| Crystal | Symmetry | Case | Theory | Remark | Result | expt. |
|---|---|---|---|---|---|---|
| monoclinic C4H4O2 | P21, no. 4 | 2 GPa | SOGGA11 | - | electron effective mass 2.24 m₀ | - |
| rhombohedral CdCr2GeO6 | R3, no. 146 | lattice fixed to that of CdCr2SnO6 | PBEsol | - | average nearest-neighbor distance 1.990 Å; mean distance d_avg of the 6 nearest atoms from the Ge site 1.959 Å | - |
| trigonal Rb2NaTa3O9 | P-3m1, no. 164 | lattice fixed to that of K2NaTa3O9 | DD-PBE0 | - | theoretical electronic band gap 3.65 eV | - |
| PtIrNi2Al4 | Pmm2 | - | BLYP | - | theoretical electronic band gap 0.00 eV | - |
| tetragonal Co2AgCu2 | I4mm, no. 107 | - | PET-OMat-S (machine-learned potential) | without LO-TO splitting | highest phonon wavenumber at q = 0 (without LO–TO splitting) 256 1/cm | - |
| MgBiF6 | C2/m | - | MS-PBEl | - | theoretical electronic band gap 0.00 eV | - |
| orthorhombic nickel(II) antimonate (NiSb2O6) | Cmmm, no. 65 | - | SevenNet-0 (machine-learned potential) | - | compression modulus 154 GPa | - |
| rhombohedral Au3NbS3Se | R3m, no. 160 | - | PBEsol | - | electron effective mass 0.22 m₀ | - |
| Ba2NiN2 | I4/mmm | - | mTASK | - | maximum local spin moment 1.164 μ_B | - |
| trigonal W2VS4Se2 | P3m1, no. 156 | FM ordering | LDA | - | DOS within ~0.4 eV of EF 0.262 states/eV per atom; spin polarisation near the Fermi level -1.99 %; maximum local spin moment 0.456 μ_B | - |
| Li2SiSe2S | Cmc21 | - | r²SCAN | - | electron effective mass 0.56 m₀ | - |
| orthorhombic SrCa2TeN4 | Pmn21, no. 31 | - | r²SCAN | - | average volume per atom 18.4 Å³/atom | - |
| orthorhombic HfRh5 | Cmmm, no. 65 | (001) biaxial strain, ε = +0.5% | r²SCAN | - | average volume per atom 14.7 Å³/atom | - |
| rhombohedral silver bismuth ditelluride (AgBiTe2) | R-3m, no. 166 | initial symmetry P-3m1 | MS2 | - | average volume per atom 28.1 Å³/atom | AgBiTe2 (P-3m1): volume 29.89 Å³/atom (diffraction) |
| tetragonal La4Al2O | I4/mmm, no. 139 | +3.6% shear, axes [110] and [001] | HISS | - | DOS within ~0.2 eV of EF 0.469 states/eV per atom; strain energy Es 2.386 meV/atom; τ_shear 0.701 GPa | - |
| orthorhombic Zn6SSe2Te3 | Aem2, no. 39 | - | PBEsol | - | polycrystalline longitudinal elastic wave velocity vl 4.147 km s⁻¹; polycrystalline transverse sound velocity 2.212 km s⁻¹; Debye temperature (elastic) 253.4 K | - |
| rhombohedral Pb3CdS4 | R-3m, no. 166 | - | PET-OMAD-S (machine-learned potential) | - | compression modulus 60 GPa | - |
| trigonal CaCu2AsSb | P3m1, no. 156 | - | PET-OMat-S (machine-learned potential) | - | elastic stiffness constant C44 26.06 GPa; Poisson's ratio from the Hill-averaged bulk and shear moduli 0.352; polycrystalline longitudinal elastic wave velocity vl 3.762 km s⁻¹; polycrystalline transverse sound velocity 1.796 km s⁻¹; Debye temperature (elastic) 216.0 K | - |
| 3R graphite (carbon) | - | 2 GPa | r²SCAN+rVV10 | - | dilatation ΔV/V -4.050 % | - |
| tetragonal TiNb2Sn | P42/mmc, no. 131 | - | r²SCAN | - | DOS within ~0.2 eV of EF 1.472 states/eV per atom | - |
| SnPt2Se6 | C2/m | +1% uniaxial strain along [010] | r²SCAN+D3(BJ) | - | average volume per atom 23.4 Å³/atom | - |
| TiRhCoGe | R3m | +1.6% biaxial strain in the (0001) plane | SevenNet-l3i5 (machine-learned potential) | - | average volume per atom 13.8 Å³/atom | - |
| Pb3HgS4 | P4/mmm | - | BLYP | - | average volume per atom 28.1 Å³/atom | - |
| tetragonal YRuIn5 | P4/mmm, no. 123 | - | PET-OMat-S (machine-learned potential) | without LO-TO splitting | highest phonon wavenumber at q = 0 (without LO–TO splitting) 192 1/cm | - |
| tetragonal Ca2ZrO2Se2 | I4/mmm, no. 139 | - | HSE06 | - | theoretical minimum vertical band gap 2.945 eV; isotropic shear modulus μ (Hill approximation) 54.91 GPa; VRH Young's modulus 134.3 GPa; elastic stiffness constant C11 230.4 GPa; elastic stiffness constant C12 73.95 GPa; elastic stiffness constant C13 29.20 GPa | - |
| rhombohedral ordered In0.25Ga0.75N | R3m, no. 160 | lattice fixed to that of InAl3N4 | PET-OMAD-S (machine-learned potential) | - | compression modulus 210 GPa | - |
| trigonal Ac2SeTeF2 | P-3m1, no. 164 | - | TASK | - | electron effective mass 0.36 m₀ | - |
| HfTaSe4 | P-3m1 | +1.5% biaxial strain in the (0001) plane | r²SCAN+D3(BJ) | - | DOS within ~0.2 eV of EF 0.405 states/eV per atom; strain energy Es 4.765 meV/atom; ⟨σ∥⟩ (tension positive) 2.232 GPa | - |
| tetragonal Sc5Sb4Se | I4/m, no. 87 | - | HSEsol | - | average volume per atom 23.5 Å³/atom | - |
| V2MoNi | P4/mmm | at 3 GPa | HSE12s | doubtful | average vF 3.280 10⁵ m/s | - |
| rhombohedral ZnTlN3O6 | R3, no. 146 | - | SevenNet-l3i5 (machine-learned potential) | - | heat of formation -0.44 eV atom⁻¹ | - |
| trigonal InMnVBr6 | P312, no. 149 | - | PBEsol+DMFT | - | largest lasting magnetic moment of any d shell in the paramagnetic regime 4.778 μ_B; maximum instantaneous local moment of a d shell 4.803 μ_B | - |